First-principles data

Q: What does GGA-PBEsol give for the (010) face of wurtzite-derived magnesium germanium nitride (10.0 Å thick layer)?
A: The CBM depth below vacuum is 3.35 eV.

Task: estimate the optB88-vdW result for an ultrathin sheet of Bi₂SeTe₂ (R3m) (2-layer stack) (remark: doubtful).
Answer: CBM depth below vacuum 5.38 eV

Q: What does GGA-PBEsol give for the (010) surface of Ta2O5 (Cmmm) (6.6 Å film)?
A: The CBM depth below vacuum is 3.86 eV.
Experimentally, Ta2O5 (phase not stated) has an electron affinity of 3.3 eV.

Q: What does PBE+D3 give for the (001) face of orthorhombic strontium stannate (Pnma) (5.8 Å thick layer)?
A: The CBM depth below vacuum is 3.37 eV.

Task: estimate the HSE06 result for the (110) surface of InN (F-43m) (14.3 Å film).
Answer: CBM depth below vacuum 4.93 eV
In the lab, InN (P63mc) shows an electron affinity of 5.8 eV (approximate value).

Task: estimate the GGA-PBE result for a thin (0001)-oriented layer of indium oxide (~10 Å thick, outermost In replaced by Ga).
Answer: CBM depth below vacuum 5.35 eV

Task: estimate the rSCAN result for the (100) face of indium aluminum antimonide (In₂AlSb₃) (I4̄m2) (6.8 Å thick layer).
Answer: CBM depth below vacuum 4.60 eV

Task: estimate the HSE06@PBE result for a sheet of HfNBr (Pmmn) (2 layers).
Answer: CBM depth below vacuum 3.46 eV

Task: estimate the revPBE+D3(BJ) result for the (11-20) surface of Ca2Cl3Br (P-6m2) (7.1 Å film).
Answer: CBM depth below vacuum 1.90 eV

Task: estimate the PBEsol+D3 result for the (112̄0) face of indium gallium phosphide (InGaP₂) (P3m1) (10.0 Å thick layer).
Answer: CBM depth below vacuum 3.93 eV

Q: What does GGA-PBE give for the (001) face of AgAsO₂ (C2) (12.6 Å thick layer)?
A: The CBM depth below vacuum is 2.79 eV.

Task: estimate the PBE0@PBE result for the (110) surface of rock-salt CaO (Fm-3m) (13.7 Å film).
Answer: CBM depth below vacuum 0.95 eV
Measurements on CaO (Fm-3m) find an electron affinity of 0.8 eV (approximate).

Q: What does PBE+D3 give for the (11-20) surface of NaLuS2 (R-3m) (7.6 Å film)?
A: The CBM depth below vacuum is 2.42 eV.

Task: estimate the LDA result for the (0001) face of beta-silicon nitride (P6₃/m) (4.4 Å thick layer).
Answer: CBM depth below vacuum 4.90 eV
Experiment gives Si3N4 (amorphous) an electron affinity of 2.1 eV.

Q: What does GGA-PBE give for the (101̄0) face of WZ indium phosphide (14.6 Å thick layer)?
A: The CBM depth below vacuum is 4.29 eV.
As measured, InP (zinc blende, F-43m) has an electron affinity of 4.38 eV (300 K).

Task: estimate the HSE06@PBE result for the (112̄0) face of germanium monosulfide (R3m) (5.6 Å thick layer).
Answer: CBM depth below vacuum 3.85 eV
As measured, GeS (Pnma) has an electron affinity of 4.11 eV (photoemission ionisation energy minus band gap).